DFT results

crystal, symmetry, case, measured, functional, remark, result
Ba4RhAsBr2, P2/m, -, -, PET-MAD-S 1.6 (machine-learned potential), -, volume per atom 37 Å^3/atom
Co2AgSn4, R-3m, -, -, hybrid DFT (HSE06), -, electronic DOS in a window of about ±0.2 eV centered on the Fermi energy 0.390 states/eV per atom
Sn7Se5Te2, R-3m, -, -, DFT (PBEsol), -, volume per atom 28 Å^3/atom
Cd3HgSb4AsP3, Cm, -, -, SOGGA, -, electronic DOS in a window of about ±0.4 eV centered on the Fermi energy 0.365 states/eV per atom; mixing energy relative to Cd3HgSb4As4 and Cd3HgSb4P4 in the R3m structure 3.049 meV/atom
NaAcSbH, P-6m2, "+2% strain along the [0001] axis, no transverse cell relaxation", -, hybrid DFT (HSE06), without LO-TO splitting, ω_max(Γ) 806 cm^-1
HfPtO4, I41md, -, -, DFT (LDA), doubtful: it includes the strain energy of another functional's geometry, E_form -2.4 eV/atom
calcia, P6_3/mmc, biaxially strained by -0.75% in the (0001) plane, unstrained CaO (Fm-3m): volume = 13.91 Å³/atom (diffraction), rigid-ion Morse (force field), -, volume per atom 14 Å^3/atom
LiScTe2, P-3m1, -, -, DFT (PBEsol), -, harmonic average of the effective mass of holes over crystal directions 0.252 m₀; Voigt–Reuss–Hill shear modulus 27.23 GPa; VRH-averaged elastic modulus E 66.19 GPa; C11 80.99 GPa; C12 26.70 GPa
MgGaScSe2Te2, C2, -, -, DFT (PBEsol), doubtful, mean electronic dielectric constant ε_∞ 7.654; mean long-wavelength refractive index 2.767
ZnGa2SiAsP3, Cm, -, -, HISS, -, volume per atom 20 Å^3/atom
Ge2N2O, Cmc21, -0.8% biaxial strain in the (001) plane, "Ge2N2O (phase not stated): refractive index = 1.8 (film, GeO2 layer nitrided by long ammonia anneal)", DFT (r2SCAN), -, lowest zone-center optical phonon frequency (negative if imaginary) 143.3 cm^-1; mean electronic dielectric constant ε_∞ 3.846; mean long-wavelength refractive index 1.961
SnPbMg2SeTe3, Pm, -, -, r2SCAN50+SOC, -, volume per atom 33 Å^3/atom
Cd4SnGeO8, C2/m, +1% biaxial strain in the (010) plane, -, DFT (PBEsol), -, volume per atom 13 Å^3/atom
LaScIn2N4, C2/m, -, -, DFT (r2SCAN), -, volume per atom 14 Å^3/atom
CdPbS2, R3m, -, -, DFT (r2SCAN), -, volume per atom 30 Å^3/atom
CaPb2SnTe4, P4/mmm, at the lattice parameters of SrPb2SnTe4, -, DFT (r2SCAN), -, lowest zone-center optical phonon frequency (negative if imaginary) -57.88 cm^-1
Cd2ZnTe3, P3m1, "+1% equibiaxial strain in (0001), other strain components zero", -, hybrid DFT (HSE06), -, calculated min. direct gap 1.499 eV; energy relative to the unstrained structure 1.940 meV/atom; ⟨σ_∥⟩ (tension positive) 0.916 GPa
MoCu2, I4/mmm, -, -, LDA+SOC, doubtful: it includes the strain energy of another functional's geometry, E_form 0.2 eV/atom
MgLa3O, Pm-3m, -, -, DFT (PBEsol), -, volume per atom 26 Å^3/atom
face-centered cubic palladium, -, biaxially strained by +1.5% in the (111) plane, unstrained Pd (Fm-3m): volume = 14.75 Å³/atom (diffraction), DFT (PBEsol), -, volume per atom 15 Å^3/atom
D022 TaNi3, I4/mmm, +1.2% biaxial strain in the (100) plane, unstrained TaNi3 (I4/mmm): volume = 12.26 Å³/atom (diffraction), r2SCAN+SOC, -, volume per atom 12 Å^3/atom
LaZn5P, P4/mmm, -, -, hybrid DFT (HSE06), -, volume per atom 21 Å^3/atom
Cd3Zn3S4Se2, P3m1, -, -, DFT (PBEsol), without LO-TO splitting, ω_max(Γ) 330 cm^-1
VW2NbSi4, Pmm2, -, -, PET-OMat-S (machine-learned potential), doubtful: it relaxed to a cell whose proportions differ from the given one's by over 8%; without LO-TO splitting, ω_max(Γ) 427 cm^-1